DFT results

When MnGa4 (space group Im-3m, cubic) (under 2 GPa pressure) is calculated with DFT-r2SCAN, the volume is 17 Å³/atom.
We ran MS-B86bl on α-Sn and found that its volume is 36 Å³/atom. In experiments on it, the volume is 34.19 Å³/atom (diffraction).
When GaAsS4 (space group I-4, tetragonal) (under 1.5 GPa pressure) is calculated with rev-vdW-DF2, the volume is 22 Å³/atom.
We ran DFT-r2SCAN on CoPdGe4 (space group R-3m, rhombohedral) (-3% (0001) biaxial strain) and found that its volume is 16 Å³/atom.
When Al2CO (space group R-3m, rhombohedral) (+1% (11-20) biaxial strain) is calculated with DFT-r2SCAN, the volume is 10 Å³/atom.
When TaGaAs (space group P4/nmm, tetragonal) is calculated with DFT (LDA), the volume is 16 Å³/atom.
We ran PET-MAD-S 1.6+D3(BJ) (machine-learned potential) on GaAlO3 (space group R3m, rhombohedral) (under 2 GPa pressure) and found that its volume is 10 Å³/atom.
When ordered Si0.5Ge0.5 (space group P-6m2, hexagonal) (-0.5% (0001) biaxial strain) is calculated with DFT (LDA), the volume is 21 Å³/atom.
We ran SevenNet-0+D3(BJ) (machine-learned potential) on ScGaZnO4 (space group R3m, rhombohedral) (-0.75% (0001) biaxial strain) and found that its volume is 11 Å³/atom.
When Ba4AgAu3Sb4 (space group C2, monoclinic) is calculated with PET-MAD-S 1.6 (machine-learned potential), the volume is 32 Å³/atom.
We ran r²SCAN+SOC on Ca2CdZnTe2Se2 (space group Pmm2) and found that its volume is 34 Å³/atom.
We ran rVV10 on Bi3AsSe6 (space group R3m, rhombohedral) (+2% (0001) biaxial strain) and found that its volume is 29 Å³/atom.
When AsS2 (space group P21, monoclinic) is calculated with rVV10, the volume is 23 Å³/atom.
We ran DFT-r2SCAN on NbLiCu4 (space group F-43m, cubic) and found that its volume is 13 Å³/atom.
When BiIn2SbTe6 (space group Pm) is calculated with DFT (LDA), the volume is 31 Å³/atom.
When Y3C (space group Immm, orthorhombic) is calculated with HISS, the volume is 26 Å³/atom.